Simulation summary

β-iron monoboride by HSE06 hybrid DFT => bulk modulus B 166 GPa; vs measured: bulk modulus = 248 GPa (powder, X-ray diffraction in a diamond anvil cell to 24 GPa)
half-Heusler titanium cobalt antimonide by LAK => bulk modulus B 145 GPa
manganese(II,III) oxide [I4₁/amd] by PBE, under hydrostatic pressure => bulk modulus B 111 GPa; vs measured: bulk modulus = 137.4 GPa
triclinic copper tungstate by GGA-PBEsol => bulk modulus B 104 GPa; vs measured: bulk modulus = 139 GPa
corundum-type titanium(III) oxide by MS2 => bulk modulus B 228 GPa; vs measured: bulk modulus = 206 GPa (powder, synchrotron X-ray diffraction in a diamond anvil cell)
paraguanajuatite (bismuth selenide) by r²SCAN+D4, Reuss's bound, as under hydrostatic pressure => bulk modulus B 27 GPa; vs measured: bulk modulus = 53 GPa (rhombohedral tetradymite, 300 K, high-pressure powder XRD)
half-Heusler niobium iron antimonide by AM05 => bulk modulus B 184 GPa
bromellite (beryllium oxide) by GGA-PBEsol => bulk modulus B 218 GPa; vs measured: bulk modulus = 224.4 GPa (hexagonal, from single-crystal elastic constants)